Simulation summary

Q: What does r2SCAN meta-GGA give for AgSn2 (space group Fm-3m) (+1.6% biaxial strain parallel to (111), zero out-of-plane strain)?
A: The lowest optical phonon at the zone centre (negative if imaginary) is 72.81 cm⁻¹.

Task: estimate the r2SCAN meta-GGA result for 15R-ZnS (space group R3m) (+1.2% uniaxial strain along [11-20]) (remark: without LO-TO splitting).
Answer: top optical phonon 339 cm-1
As measured, unstrained ZnS (F-43m) has a highest zone-centre phonon of 277.5 cm⁻¹ (16 K, Raman scattering).